TiNbSi₂ in Immm, No. 71, -2.4% axial strain in the [010] direction; PET-MAD-S 1.6 (machine-learned potential); volume 14.9 A^3/atom
ZrTi₃Nb₂N₆ in P4/mmm, No. 123, +4.5% axial strain in the [100] direction; GGA-PBEsol; volume 10.4 A^3/atom
GaBPSb in P3m1, No. 156, (101̄0) plane strained biaxially by -0.8%; LDA; volume 18.4 A^3/atom
TiSiC₂ in Cm, No. 8, ordered Pm structure with 50% unlike-atom pairs; PET-OMAD-S (machine-learned potential); volume 11.6 A^3/atom
Ga3NPAs in P3m1, +2.4% biaxial strain in the (11-20) plane; GGA-PBE; volume 19.2 A^3/atom
VTaCSi in R3m, No. 160, -2% axial strain in the [0001] direction; PET-MAD-S 1.6 (machine-learned potential); volume 12.6 A^3/atom
C14 TiMn₂; PET-OMat-S (machine-learned potential); volume 12.6 A^3/atom [measured: volume = 13.38 Å³/atom (diffraction)]
In₄AlN₃Sb₂ in R3m, No. 160; PET-OMat-S (machine-learned potential); volume 20.6 A^3/atom
RbPbBr₂I in P4/mmm, No. 123; GGA-PBE; volume 45.7 A^3/atom
Nb₄TaVC₂N₄ in Cm, No. 8, -1% axial strain in the [100] direction; PET-OMat-S (machine-learned potential); volume 10.8 A^3/atom
Ti4Mo2CN in P-3m1, at 2 GPa; PET-MAD-S 1.6 (machine-learned potential); volume 13.1 A^3/atom
AgCu₂Al in F4̄3m, No. 216, at 1.5 gigapascals; GGA-PBE; volume 13.9 A^3/atom
B₂NSb in R3m, No. 160; PET-OMat-S (machine-learned potential); volume 12.1 A^3/atom
cubic K₃Bi in Fm3̄m, No. 225; LDA; volume 36.3 A^3/atom [measured: K3Bi (P63/mmc): volume = 45.17 Å³/atom (diffraction)]
NaLaSn₂O₆ in I4̄2m, No. 121; GGA-PBE; volume 13.6 A^3/atom
BaSrRu₂O₆ in Imm2, No. 44; GGA-PBEsol; volume 12.3 A^3/atom
RuNi₃Sn₄ in R3, No. 146; LDA; volume 15.6 A^3/atom
Fe₂PtNi in Pmmm, No. 47; EAM (force field); volume 11.8 A^3/atom
MnNiAsBr in P3m1, No. 156; PET-OMat-S (machine-learned potential); volume 19.9 A^3/atom
Cu₄FeAs₂O₁₀ in P1̄, No. 2; PBE+U; volume 12.1 A^3/atom
CuAu-ordered InGaSb₂, +1.6% axial strain in the [100] direction; PET-OMat-S (machine-learned potential); volume 33.5 A^3/atom
Ag₂CdGeSe₄ in Fmm2, No. 42; GGA-PBEsol; volume 25.7 A^3/atom
AuInO₂ in R3̄m, No. 166, -3% axial strain in the [112̄0] direction; r²SCAN; volume 14.6 A^3/atom
BeCd₂S₂Se in P3m1, No. 156; PET-OMat-S (machine-learned potential); volume 23.1 A^3/atom
Fe₂Co₂Pd in I4mm, No. 107; PET-OMat-S (machine-learned potential); volume 12.3 A^3/atom
SnGe₇Si₄ in P3m1, No. 156, (0001) plane strained biaxially by +2%; GGA-PBEsol; volume 23.5 A^3/atom
β-NiAs₂, (001) plane strained biaxially by +0.8%; GGA-PBEsol; volume 16.2 A^3/atom [measured: unstrained NiAs2 (Pnnm): volume = 16.29 Å³/atom (diffraction)]
Li2RhGa in F-43m, -3% biaxial strain in the (001) plane; GGA-PBEsol; volume 12.7 A^3/atom [measured: unstrained Li2RhGa (F-43m): volume = 13.72 Å³/atom (diffraction)]
Rb₂Zn₃GeAs₄ in C222, No. 21, (001) plane strained biaxially by -2%; GGA-PBEsol; volume 23.5 A^3/atom
cubic SrSnO₃ in Pm3̄m, No. 221, at 2.5 gigapascals; GGA-PBEsol; volume 13.1 A^3/atom [measured: SrSnO3 (Pnma) at ambient pressure: volume = 13.07 Å³/atom (diffraction)]
Na₃V₄Au in Pmmn, No. 59; GGA-PBE; volume 24.5 A^3/atom
L12 Ni₃Fe in Pm3̄m, No. 221; GGA-PBEsol; volume 10.6 A^3/atom [measured: volume = 11.14 Å³/atom (diffraction)]